DFT results

polar orthorhombic ZrO2, +3% isotropic strain within the (010) plane
functional: DFT (r2SCAN)
atomic volume: 11.9 Å³ per atom
experimental value: unstrained ZrO2 (Pca21): volume 11.28 Å³/atom (diffraction)

Y2Ti6N [No. 164], lattice parameters set to Ti6In2N values
functional: TM
remark: doubtful: the average over energy may be far from the value at the Fermi level itself, and can even change the other way
electronic density of states near the Fermi level (within about 0.2 eV): 1.036 states/eV per atom

CrLaCl2F4 [No. 139], ferromagnetic
functional: r²SCAN-L
maximum local spin moment: 2.773 μ_B

Au3ZnMn2 [No. 65]
functional: DFT (LDA)
net spin moment: 0.00 μB per atom

Mo3WS4Te4 [No. 187]
functional: DFT (LDA)
remark: doubtful: the gap is so narrow that the bands may be crossed or inverted
calculated lowest direct band-gap energy E_dir: 0.270 eV

Bi2PbLa [No. 123]
functional: hybrid DFT (HSE06)
atomic volume: 30.9 Å³ per atom

Ni3Sr4As [No. 25]
functional: HISS+SOC
calculated electronic band gap: 0.00 eV

GaIn5P5Sb [No. 25]
functional: MACE-MPA-0 (machine-learned potential)
lowest optical phonon frequency at Γ (imaginary shown as negative): 38.21 cm-1

C3H7NO2Se [P212121]
functional: MACE-MPA-0+D3(BJ) (machine-learned potential)
lowest optical phonon frequency at Γ (imaginary shown as negative): 42.03 cm-1

Pd4Fe3 [No. 146]
functional: hybrid DFT (HSE06)
electronic density of states near the Fermi level (within about 0.2 eV): 0.372 states/eV per atom
spin polarization near E_F: -42.65 %
maximum local spin moment: 3.484 μ_B

Al6Co [No. 166], antiferromagnetic order between adjacent (11-20) planes
functional: DFT (PBEsol)
calculated density: 3.507 g cm⁻³
mean NN distance: 2.637 Å

MgIrRhAl [F-43m], +3% biaxial strain in the (001) plane, other dimensions held
functional: hybrid DFT (HSE06)
electronic density of states near the Fermi level (within about 0.2 eV): 0.219 states/eV per atom
avg. Fermi velocity v_F: 11.15 10⁵ m/s

CdSnS [P3m1], +2.4% biaxial strain in the (0001) plane
functional: HSE12s
calculated electronic band gap: 0.00 eV

IrCo3Ag [R3m]
functional: DFT (PBEsol)
net spin moment: 1.02 μB per atom

Sn3Ge [I-42d], on the lattice of Sn3Pb
functional: LAK
electronic density of states near the Fermi level (within about 0.2 eV): 0.506 states/eV per atom

AlSe, 2D slab, isotropic in-plane strain of +2%
functional: rev-vdW-DF2
electron affinity: 4.06 eV

Ni2BiF9 [No. 150]
functional: optB88-vdW
net spin moment: 0.17 μB per atom

B19 IrW, strained +3.38% in shear between [001] and [100]
functional: DFT (LDA)
electronic density of states near the Fermi level (within about 0.2 eV): 0.570 states/eV per atom
avg. Fermi velocity v_F: 5.643 10⁵ m/s

ZrNa2SeO6 [No. 148], (0001)-plane biaxial strain: +2%, cell clamped out of plane
functional: MS1
elastic strain energy: 7.485 meV/atom
average in-plane stress (tensile positive): 6.435 GPa

Bi2NaLiS4 [No. 10], lattice parameters set to LiNaBi2Se4 values
functional: DSH
calculated lowest direct band-gap energy E_dir: 2.341 eV

hexagonal FeGe [P6/mmm]
functional: DFT (LDA)
electronic density of states near the Fermi level (within about 0.2 eV): 0.850 states/eV per atom
spin polarization near E_F: -63.89 %
maximum local spin moment: 1.194 μ_B
experimental value: ordered moment 1.67 μB (hexagonal, for Fe, 4.2 K)

CdAuF5 [P-1]
functional: GW (G0W0@HSE06)
calculated lowest direct band-gap energy E_dir: 7.107 eV

Mg7CuO8 [P4/mmm]
functional: DFT (r2SCAN)
transverse wave speed c_T in a polycrystalline solid: 5.482 km s⁻¹
Debye temperature Θ_D from the average sound velocity: 858.4 K

Ni2CoTiGe2 [No. 99]
functional: HISS
electronic density of states near the Fermi level (within about 0.2 eV): 0.290 states/eV per atom
spin polarization near E_F: -30.44 %
maximum local spin moment: 2.451 μ_B

Al3Ga4N4As3 [No. 44]
functional: DFT (r2SCAN)
bulk modulus: 127 GPa

InRh2Pu2 [No. 127], uniaxially strained by +1.6% along [100]
functional: PET-OMat-S (machine-learned potential)
atomic volume: 21.1 Å³ per atom

NiPdPt2Sc4 [No. 166], under 8 GPa pressure
functional: MACE-MPA-0 (machine-learned potential)
atomic volume: 16.5 Å³ per atom

AgH4C2N3S2 [No. 14]
functional: rVV10
calculated electronic band gap: 2.35 eV

Hf5ZrN2 [C2]
functional: DFT (r2SCAN)
calculated density: 12.07 g cm⁻³
mean NN distance: 2.232 Å
unit-cell parameter a: 9.682 Å
b-axis lattice constant: 5.546 Å
c-axis length: 6.084 Å
angle between the a and c axes of the conventional cell: 121.6 degrees

In2Ni2Eu [No. 12]
functional: TASK
net spin moment: 1.41 μB per atom

PdHf3 [No. 223]
functional: DFT (r2SCAN)
formation enthalpy: -0.26 eV per atom

1T-NbSe2, uniaxially strained by -2.4% along [11-20]
functional: DFT (LDA)
atomic volume: 20.1 Å³ per atom
experimental value: unstrained NbSe2 (P-6m2): volume 22.24 Å³/atom (diffraction)